formula, symmetry, system, theory, remark, result, experiment
Ti₂NiAl₈, "P4/mmm, no. 123", -, DFT-HSE06, -, E_form -0.45 eV atom⁻¹, -
β-PbF₂, -, -, DFT-PBEsol, -, Voigt-Reuss-Hill Poisson ratio ν_VRH 0.359; longitudinal wave velocity of the polycrystalline aggregate 3.710 km s⁻¹; transverse acoustic velocity vT in polycrystalline form 1.739 km s⁻¹; Debye temperature (elastic) 226.5 K, "Poisson's ratio = 0.333 (fluorite, single crystal, 300 K, Hill average of single-crystal constants, ultrasonic pulse), longitudinal speed of sound = 3.431 km/s (fluorite, 300 K, Hill average of single-crystal elastic constants, ultrasonic pulse), transverse speed of sound = 1.7 km/s (fluorite, 298 K, Hill average of single-crystal elastic constants, resonance), Debye temperature = 225 K (cubic, single crystal)"
CsTiO₆Br, "P312, no. 149", -, DFT (LDA), -, average volume per atom 15.9 Å³ per atom, -
Cs₂CuAuO₄, "Amm2, no. 38", -, DFT-PBEsol, -, compression modulus 32 GPa, -
MgZrRu4, F-43m, -, DFT-r2SCAN, -, a-axis length 7.266 Å; mass per unit volume 9.001 g/cm3; mean nearest-neighbour (NN) spacing 2.713 Å; smallest first-neighbour distance of magnesium 3.012 Å; maximum distance from Mg to its first-shell neighbors 3.146 Å, -
Pt₇Ni, "Fm3̄m, no. 225", +1% biaxial strain in the (001) plane, DFT-PBEsol, -, average volume per atom 14.7 Å³ per atom, -
Nb₄C₂SnS, "P6̄m2, no. 187", -, DFT-PBEsol, -, elastic stiffness constant C33 307.6 GPa; elastic stiffness constant C44 112.2 GPa; Voigt-Reuss-Hill Poisson ratio ν_VRH 0.281; longitudinal wave velocity of the polycrystalline aggregate 6.414 km s⁻¹; transverse acoustic velocity vT in polycrystalline form 3.540 km s⁻¹; Debye temperature (elastic) 481.9 K, -
CaBiO3, R3, at 10 GPa, DFT-r2SCAN, doubtful, birefringence Δn (ne − no) -0.015, -
RbKS₅, "Cm, no. 8", on the lattice of RbKSe5, LC-ωPBE, -, calculated energy gap 7.35 eV, -
Ca₈Zn₃Ag, "P422, no. 89", -, r2SCAN+SOC, -, average volume per atom 31.0 Å³ per atom, -
ScTi₂PdN, "I4/mcm, no. 140", -, SevenNet-0 (machine-learned potential), without LO-TO splitting, highest Γ-point phonon frequency 393 cm⁻¹, -
K₂CdThTe₂S₂, "P2/m, no. 10", -, PET-MAD-S 1.6+D3(BJ) (machine-learned potential), doubtful: the cell and its end members may not have kept one structure, formation energy referenced to the P2/m phases of K₂CdThTe₄ and K₂CdThS₄ -8.425 meV per atom, -
BaHfAs₂O₈, "C2/m, no. 12", -, SevenNet-l3i5+D3(BJ) (machine-learned potential), -, E_form -2.26 eV atom⁻¹, -
Nb₂Au, "P1̄, no. 2", -, DFT-r2SCAN, -, calculated energy gap 0.00 eV, -
K₂BaMo₂O₈, "R3̄m, no. 166", +1% uniaxial strain along [1-100], DFT-PBEsol, without LO-TO splitting, highest Γ-point phonon frequency 907 cm⁻¹, -
Sr2ZnAsSb, P21/m, -, DFT-HSE06, -, mean interatomic distance between strontium and its 2 nearest neighbouring atoms 3.050 Å, -
CaMg₂Bi₂, "P3̄m1, no. 164", +1.5% biaxial strain in the (0001) plane, SCAN0, -, calculated lowest direct bandgap 1.488 eV, -
C54 RuAl₂, -, at 8 GPa, PET-OMAD-S (machine-learned potential), -, average volume per atom 13.1 Å³ per atom, -
LiYAuAl, "F4̄3m, no. 216", -, MS-B86bl, -, calculated energy gap 0.25 eV, -
FePtAl₂, "P4/mmm, no. 123", -, DFT (LDA), -, average volume per atom 12.5 Å³ per atom, -
ordered Cd₀.₈Hg₀.₂Se, "I4̄, no. 82", -, Stillinger-Weber (force field), -, lowest ω_opt(Γ) (< 0 if imaginary) 82.18 cm⁻¹, -
ordered Ga₀.₇₅Al₀.₂₅N, "P4̄3m, no. 215", -0.8% uniaxial strain along [001], DD-RSH-CAM, -, calculated energy gap 4.08 eV, "Ga0.75Al0.25N (alloy, amorphous): optical gap = 4.1 eV (film, from transmission cutoff near 300 nm, UV-visible transmission)"
HfGeO₄, "Cmmm, no. 65", +3% biaxial strain in the (001) plane, rMS-RPBEl, -, average volume per atom 11.7 Å³ per atom, unstrained HfGeO4 (I41/a): volume = 10.34 Å³/atom (diffraction)
Ca₂Zn₂Sb₂O, "P6₃/mmc, no. 194", -, HSE12s, -, calculated lowest direct bandgap 1.882 eV, -
SrRuFeB₂, "I4̄m2, no. 119", -, HISS, -, calculated energy gap 0.00 eV, -
ordered Cd₀.₂Zn₀.₈Se₀.₄Te₀.₆, "R3m, no. 160", +1% uniaxial strain along [1-100], DFT-r2SCAN, -, lowest ω_opt(Γ) (< 0 if imaginary) 25.98 cm⁻¹, -
In₄NPAs₂, "I4̄, no. 82", -, DFT-HSE06, -, calculated energy gap 0.28 eV, -
ordered Cd₀.₅Hg₀.₅S₀.₂₅Se₀.₂₅Te₀.₅, "Cmm2, no. 35", -, DFT (LDA), -, Debye temperature (elastic) 155.5 K, -
Sc₃VRu₄, "P4/mmm, no. 123", -, DFT (LDA), -, average volume per atom 14.8 Å³ per atom, -
Fr₃ScF₆, "I4/m, no. 87", on the lattice of Fr3LuF6, DFT-HSE06, -, calculated energy gap 7.46 eV, -
PtTeBr₂, "P2₁/m, no. 11", on the lattice of PtTeCl2, DFT-HSE06, -, calculated energy gap 1.53 eV, -
TiMnRhGe, "F4̄3m, no. 216", -, DFT-r2SCAN, -, "mass per unit volume 8.813 g/cm3; mean nearest-neighbour (NN) spacing 2.573 Å; a-axis length 5.942 Å; ⟨dNN⟩ (Ge site, 8-fold coordination) 2.573 Å", -